HfGe2SiO8 [Pmmm] by PBE0@PBE -> calculated Eg^dir 4.003 eV
ZrSi2O6 [C222] by GLLB-SC -> calculated Eg^dir 9.142 eV
SrLa2P2Cl2 [Cc], -0.5% biaxial strain in the (001) plane by HSE06@PBE -> calculated Eg^dir 1.910 eV
Ba2ZrTiO6 [P4/mmm] by PBE0 -> calculated Eg^dir 4.114 eV
ScInAlN3 [P3m1] by DFT (PBE) -> calculated Eg^dir 2.234 eV
W2SSe3 [P3m1], +0.5% uniaxial strain along [1-100] by rev-vdW-DF2 -> calculated Eg^dir 1.290 eV
forsterite (magnesium orthosilicate) [Pnma], at 4.5 GPa by DFT (PBEsol) -> calculated Eg^dir 4.916 eV [experiment: Mg2SiO4 (forsterite, Pnma) at ambient pressure: band gap 8.8 eV (298 K, approximate value)]
MgSiNSb [P3m1], -2% uniaxial strain along [0001] by DFT (PBEsol) -> calculated Eg^dir 0.236 eV
MgZn2O3 [P3m1], on the lattice of CdZn2O3 by DFT (PBEsol) -> calculated Eg^dir 0.985 eV [experiment: MgZn2O3 (alloy, P63mc): band gap 3.99 eV (film, optical transmission)]
SnSi3O8 [P3], -1.5% biaxial strain in the (0001) plane by HSE06@PBE -> calculated Eg^dir 5.386 eV
alpha-quartz silica [P3121], +3% biaxial strain in the (11-20) plane, other dimensions held by HSE03 -> calculated Eg^dir 7.158 eV [experiment: unstrained SiO2 (P42/mnm): optical gap 8.75 eV (single crystal, 290 K, optical absorption threshold)]
double perovskite Cs2CuBiCl6 by HSE06 hybrid DFT -> calculated Eg^dir 3.135 eV
HfSnSi2O8 [I-4m2], +1% biaxial strain in the (110) plane by DFT-LDA -> calculated Eg^dir 2.156 eV
brookite titanium dioxide [Pbca], -0.5% biaxial strain in the (001) plane by GFN1-xTB (tight binding) -> calculated Eg^dir 2.130 eV [experiment: unstrained TiO2 (brookite, Pbca): band gap 3.2 eV (direct)]
GaB2N2P [Cm] by HSEsol -> calculated Eg^dir 2.378 eV
K4HgCS [R3m], +1% biaxial strain in the (0001) plane by WC -> calculated Eg^dir 0.410 eV
AlBN2 [P-6m2] by GW (G₀W₀@PBE) -> calculated Eg^dir 4.254 eV
Ni2In-type calcium hydride [P63/mmc] by DFT (PBE) -> calculated Eg^dir 2.273 eV
Ga3PAs2 [Cm] by DFT (PBEsol) -> calculated Eg^dir 0.506 eV
half-Heusler TiCoSb [F-43m], -3% biaxial strain in the (111) plane, other dimensions held by DFT (PBE) -> calculated Eg^dir 1.824 eV
Pt3ZnO6 [Cmmm] by HSE06@PBE -> calculated Eg^dir 1.340 eV
TaNbO5 [I4mm] by AM05 -> calculated Eg^dir 1.251 eV
chalcopyrite copper gallium diselenide by DFT-LDA -> calculated Eg^dir 0.202 eV [experiment: band gap 1.67 eV (chalcopyrite)]
NaCl-type magnesium telluride by DFT (PBEsol) -> calculated Eg^dir 2.232 eV [experiment: MgTe (F-43m): band gap 3.6 eV]